DFT (r2SCAN) gives B4 In1 Ti3 (Pmmm, no. 47) an atomic volume of 11.0 Å^3/atom.
DFT-PBEsol gives Ba2 Br1 In1 O3 (P4/nmm, no. 129) (biaxially strained by -1% in the (001) plane) an atomic volume of 19.5 Å^3/atom.
MS0 predicts that Co1 Ir1 Si4 (R-3m, no. 166) has an atomic volume of 13.9 Å^3/atom.
HSE06+D3 gives B1 Te1 (Fmm2, no. 42) an atomic volume of 20.9 Å^3/atom.
hybrid DFT (HSE06) predicts that Ag4 Ca1 P2 (Cmmm, no. 65) (biaxially strained by -1.6% in the (001) plane) has an atomic volume of 18.2 Å^3/atom.
DFT (r2SCAN) gives S1 Zr2 (P-3m1, no. 164) an atomic volume of 20.3 Å^3/atom.
SCAN gives Ag1 Ga2 Nb1 (P4/mmm, no. 123) an atomic volume of 15.9 Å^3/atom.
HISS gives ZnHg4SSe4 (Imm2) an atomic volume of 26.8 Å^3/atom.
DFT (r2SCAN) gives Ag1 Pd2 Sc1 (P4/mmm, no. 123) an atomic volume of 16.2 Å^3/atom.
EAM (force field) gives Co1 Fe6 Ni2 Pd3 (C2/m, no. 12) an atomic volume of 12.5 Å^3/atom.
DFT (r2SCAN) gives CuAgGa2Br8 (C2) (at 6 GPa) an atomic volume of 24.6 Å^3/atom.
DFT (LDA) predicts that CuPtAg4 (C2/m) has an atomic volume of 15.1 Å^3/atom.
OFR2 predicts that Ag2 In2 Se3 Te1 (C2, no. 5) has an atomic volume of 28.7 Å^3/atom.
rVV10 predicts that tetragonal CHN (I4mm) (remark: doubtful: two programs disagree under rVV10) has an atomic volume of 12.7 Å^3/atom.
OFR2 gives Mg2 Pd1 Ti2 (I4/mmm, no. 139) an atomic volume of 17.7 Å^3/atom.
rVV10 predicts that Sb3PS2Se4 (Cm) has an atomic volume of 27.0 Å^3/atom.
WC predicts that Se2 Si1 (I-42d, no. 122) has an atomic volume of 25.3 Å^3/atom. Measurements on Se2 Si1 (Ibam) find a volume of 28.25 Å³/atom (diffraction).
rev-vdW-DF2 predicts that Rh2 Ti1 Zn1 (Fm-3m, no. 225) has an atomic volume of 13.8 Å^3/atom.
hybrid DFT (HSE06) gives PdSe2F (C2221) (+3% uniaxial strain along [100]) an atomic volume of 19.2 Å^3/atom.
r2SCAN+rVV10 predicts that Cu2CrS4 (P-42m) has an atomic volume of 19.8 Å^3/atom.
SevenNet-l3i5 (machine-learned potential) predicts that Fe1 Pb2 (Fmmm, no. 69) has an atomic volume of 22.3 Å^3/atom.
DFT (r2SCAN) gives Hf1 O8 Si1 Zr2 (I-42m, no. 121) an atomic volume of 10.7 Å^3/atom.
HSE06+D3(BJ) gives In4 S1 Se2 Te1 (Cm, no. 8) an atomic volume of 28.9 Å^3/atom.
DFT (r2SCAN) predicts that Ir1 Mn1 P2 Sr1 (I-4m2, no. 119) has an atomic volume of 17.8 Å^3/atom.